Calculated properties

As measured, Rb2SnCl6 (Fm-3m) has a volume of 28.94 Å³/atom (diffraction). Within r2SCAN, vacancy-ordered double perovskite Rb2SnCl6 in Fm-3m is found to have a volume of 29.1 Å³ per atom.
WAlN₂ in P3m1 was studied in r2SCAN, where its formation energy equals -0.73 eV per atom.
Within PBEsol, ordered In₀.₅Ga₀.₅N in R3̄m (-3% biaxial strain in (0001), no Poisson relaxation) is found to have an energy relative to the unstrained cell of 33.64 meV/atom and a mean in-plane stress, positive in tension of -17.38 GPa.
Experimentally, LiH (Fm-3m) has a volume of 8.16 Å³/atom (diffraction). Within MS2, lithium hydride in Fm3̄m is found to have a volume of 7.9 Å³ per atom.
lithium antimonide in Fm3̄m (uniaxially strained by +0.8% along [110]) was studied in PBEsol, where its bulk modulus equals 33 GPa.
Within r2SCAN, ZrLi in Pm3̄m (constrained to the ZrRu lattice) is found to have a phonon-limited resistivity at 300 K of 33.5 μΩ cm.
Measurements on unstrained PbS (rocksalt, Fm-3m) find a smallest direct gap of 0.41 eV (300 K, direct). Within GW (G0W0 from PBE), lead sulfide in Fm3̄m (constrained to the PbSe lattice) is found to have a calculated smallest direct gap of 0.960 eV.
Within PET-OMAD-S (machine-learned potential), ordered CdSe₀.₇₅S₀.₂₅ in Cm is found to have a transverse speed of sound in a polycrystal of 1.642 km/s and an elastic Debye temperature of 183.2 K.